First-principles data

Q: What does r2SCAN give for MoV₂ (Fd3̄m)?
A: The bulk modulus is 226 GPa.

Q: What does GW (G0W0 from PBE) give for cubic BiAlO₃?
A: The theoretical smallest direct gap is 2.530 eV.

Task: estimate the PBE result for ordered Hf₀.₅Ti₀.₅Si (R3̄m).
Answer: mean Fermi velocity 4.025 10⁵ m/s, Drude plasma energy (mean over directions) 2.416 eV, Drude plasma energy (in the basal plane) 2.254 eV, Drude plasma energy (along c) 2.710 eV, resistivity times mean free path, ρλ (mean over directions) 45.15 10⁻¹⁶ Ω m² and resistivity times mean free path, ρλ (in the basal plane) 50.12 10⁻¹⁶ Ω m²

Task: estimate the PBEsol result for ReRu (R3̄m).
Answer: density of states within about 0.2 eV of the Fermi level 0.979 states/eV per atom, mean Fermi velocity 5.679 10⁵ m/s and energy relative to the P3m1 structure 115.9 meV/atom

Task: estimate the PBEsol result for hcp Cu.
Answer: density 9.286 g/cm³, mean distance to the nearest neighbour 2.523 Å, lattice constant a 2.524 Å, lattice constant c 4.119 Å and shortest distance from Cu to another atom 2.523 Å
Measurements on Cu (fcc, Fm-3m) find a density of 8.93 g/cm³.

Task: estimate the PET-MAD-S 1.6 (machine-learned potential) result for SiC (Cm).
Answer: volume 11.2 Å³ per atom
In experiments on SiC (24-layer polytype, R3m), the volume is 10.37 Å³/atom (diffraction).

Q: What does SevenNet-l3i5 (machine-learned potential) give for In₂Ga₂SeTe₃ (Fmm2) (+4.5% strain applied along the [010] axis)?
A: The volume is 31.4 Å³ per atom.

Q: What does LDA give for ordered Sn₀.₂₅Ge₀.₇₅ (P3̄m1) (biaxial ε∥ = -1.6%, (0001) plane)?
A: The energy relative to the unstrained cell is 6.276 meV/atom and the mean in-plane stress, positive in tension is -2.651 GPa.

Task: estimate the PBE result for HfSiC₂ (P3m1) (biaxial ε∥ = +3%, (0001) plane) (remark: doubtful).
Answer: electron effective mass 0.63 electron masses

Task: estimate the r2SCAN result for Hf₂Ti₃SiCN₃ (Imm2).
Answer: density of states within about 0.2 eV of the Fermi level 0.396 states/eV per atom

Q: What does r²SCAN+D3(BJ)-ATM give for H₂CdO₂ (P3̄m1) (uniaxial ε_[0001] = -1.5%, ε⊥ = 0) (remark: without LO-TO splitting)?
A: The highest zone-center phonon is 3779 cm⁻¹.
Experiment gives unstrained H2CdO2 (P-3m1) a highest zone-centre phonon of 3607 cm⁻¹ (powder, infrared absorption).

Task: estimate the LDA result for ScTaO₄ (P4̄m2).
Answer: lattice constant a 3.447 Å, lattice constant c 5.073 Å, density 7.985 g/cm³ and mean distance to the nearest neighbour 1.994 Å

Q: What does PBE+D3(BJ) give for ScTaCl₈ (P2) (under +4.5% shear between [010] and [100])?
A: The electron effective mass is 2.75 electron masses.

Task: estimate the PBE result for KAgSnF₆ (F4̄3m).
Answer: formation energy -2.27 eV per atom

Q: What does PBE+U give for BaAs₂V₂O₈ (R3̄)?
A: The magnetic moment is 0.00 μB per atom.

Task: estimate the PBE0@PBE result for a sheet of ordered W₀.₅Mo₀.₅S₂ (using the WMoSe₄ cell parameters).
Answer: electron affinity 4.00 eV

Q: What does PBE give for Li2SO4 (Cmcm)?
A: The electron effective mass is 0.67 electron masses.

Q: What does PET-MAD-S 1.6 (machine-learned potential) give for InGaAl2N4 (P3m1)?
A: The formation energy is -0.94 eV per atom.

Q: What does PW91 give for Fe₃Co₂Ni₇ (P4̄m2)?
A: The magnetic moment is 1.34 μB per atom.

Task: estimate the PBEsol result for B2 MnPd (remark: not the ground state).
Answer: magnetic moment 2.18 μB per atom

Q: What does GLLB-SC give for Ba₂CaWS₆ (I4/m) (biaxial ε∥ = -1%, (001) plane)?
A: The theoretical band gap is 0.93 eV.

Q: What does PBEsol give for CaGa₂ZrO₆ (R32)?
A: The volume is 10.7 Å³ per atom.

Task: estimate the PBEsol result for W₂CoNiSi₂ (R3̄m).
Answer: density of states within about 0.2 eV of the Fermi level 0.508 states/eV per atom, spin polarisation near the Fermi level 14.84 % and largest spin moment on one atom 0.876 μB

Q: What does PBE give for InAl2N3 (Cm) (remark: doubtful)?
A: The hole mass (harmonic mean over directions) is 1.121 m_e.